| crystal | symmetry | functional | remark | formation enthalpy [eV atom⁻¹] | lab value |
|---|---|---|---|---|---|
| trigonal Hf$_3$ZrO$_2$S$_2$ | #156 | MACE-MPA-0 (machine-learned potential) | - | -1.87 | - |
| monoclinic InGaPSb | #8 | optB86b-vdW | doubtful: it includes the strain energy of another functional's geometry | -0.14 | - |
| monoclinic V$_2$S$_5$ | #11 | r²SCAN | doubtful: it includes the strain energy of another functional's geometry | -0.67 | - |
| rhombohedral Zn$_3$Al$_2$Se$_6$ | #146 | GGA-PBEsol | - | -0.73 | - |
| CeAg2Ga | Fm-3m, no. 225 | GGA-PBEsol | - | -0.18 | - |
| trigonal Al$_2$BPAs$_2$ | #156 | r²SCAN | - | -0.23 | - |
| monoclinic Ca$_3$Al$_2$GaSi$_2$NbO$_{14}$ | #5 | SevenNet-l3i5 (machine-learned potential) | - | -2.86 | - |
| cubic Zn$_4$OS$_3$ | #215 | GGA-PBEsol | - | -0.91 | - |
| SrCdO2 | P3121 | DFT-LDA | - | -2.08 | - |
| orthorhombic ordered Ga$_{0.25}$Al$_{0.75}$Sb | #25 | r²SCAN | - | -0.26 | - |
| trigonal CaCo$_2$As$_2$ | #164 | DFT-LDA | - | -0.55 | - |
| tetragonal LaRh$_2$Cu$_4$ | #139 | MACE-MPA-0 (machine-learned potential) | - | -0.21 | - |
| orthorhombic Ga$_2$BAs$_3$ | #44 | r²SCAN | - | -0.23 | - |
| L12 TiAl3 | Pm-3m | BEEF-vdW | - | -0.39 | TiAl3 (I4/mmm): formation enthalpy -148 kJ/mol (at 298 K, by direct reaction calorimetry) |
| Al2NP | Pmm2 | MACE-MPA-0 (machine-learned potential) | - | -0.84 | - |
| Sr2ScNbO6 | Fm-3m | optB88-vdW | - | -3.54 | - |